| crystal | space group | case | theory | remark | result | expt. |
|---|---|---|---|---|---|---|
| FeSi2 | P4/mmm | uniaxially strained by +0.75% along [100] | GGA-PBE | - | lowest optical-branch frequency at the BZ center (negative for an imaginary mode) 220.2 cm-1 | - |
| Mn2SSe | P4mm | - | LDA | - | V/N 16.5 A^3/atom | - |
| ordered Ga0.5In0.5N | P4/mmm | - | PET-MAD-S 1.6 (machine-learned potential) | - | bulk modulus K 215 GPa | - |
| ordered LiIn0.5Ga0.5O2 | C2/m | - | r2SCAN+D3(BJ)-ATM | doubtful | hole effective mass mh* harmonically averaged over directions 1.292 m0 | - |
| AgNbO3 | C2/c | - | PET-OMAD-S (machine-learned potential) | - | V/N 15.7 A^3/atom | AgNbO3 (Pbcm): volume = 12.15 Å³/atom (292 K, diffraction) |
| Li2TaNbO6 | R3 | - | LDA | - | V/N 10.2 A^3/atom | - |
| ScTaAg2Ga2 | Pmc21 | - | GGA-PBEsol | - | E_f -0.23 eV per atom | - |
| rock-salt SnP | Fm-3m | - | PW91 | - | mean density of states in a window of roughly ±0.2 eV centred on EF 0.342 states/eV per atom; average vF 13.14 10⁵ m/s | - |
| TiTaHfAl9 | Fmm2 | - | PET-OMat-S (machine-learned potential) | - | Hill-averaged shear modulus GH 84.48 GPa; Young's modulus E in the Hill approximation 203.2 GPa; polycrystalline Poisson's ratio ν (Hill average) 0.203; longitudinal sound velocity vl (polycrystalline) 6.418 km s⁻¹; transverse wave speed cT in a polycrystalline solid 3.918 km s⁻¹; Debye temperature ΘD from the average sound velocity 507.6 K | - |
| CdScInO4 | R3m | uniaxially strained by -1.5% along [0001] | r²SCAN | - | hole effective mass mh* harmonically averaged over directions 2.328 m0 | - |
| ordered Mg0.6Zn0.4Se | I4/mmm | at p = 20 GPa | vdW-DF-cx | - | V/N 16.5 A^3/atom | - |
| Pb3MgSnS5 | I4mm | - | LDA | - | computed VBM–CBM gap 0.17 eV | - |
| Nb6PtAl | Pm-3 | - | GGA-PBEsol | - | mean density of states in a window of roughly ±0.2 eV centred on EF 1.388 states/eV per atom | - |
| ordered Sn0.25Si0.75 | Pmma | - | r²SCAN | - | density ρ 3.643 g cm⁻³; mean distance to the closest neighbouring atom 2.420 Å; cell parameter a 3.990 Å; unit cell dimension b 8.127 Å; c 5.707 Å; mean distance between the tin site and the 4 closest atoms 2.664 Å | - |
| WMoO6 | Amm2 | +2% biaxial strain in the (001) plane, other dimensions held | GGA-PBE | - | strain energy per atom 11.49 meV/atom; average of the two in-plane principal stresses (tension taken as positive) 6.114 GPa | - |
| YLuSi2O7 | C2 | at 3 GPa | GGA-PBEsol | - | lowest optical-branch frequency at the BZ center (negative for an imaginary mode) 98.63 cm-1; average ε∞ 3.314; directionally averaged long-wavelength refractive index 1.820 | - |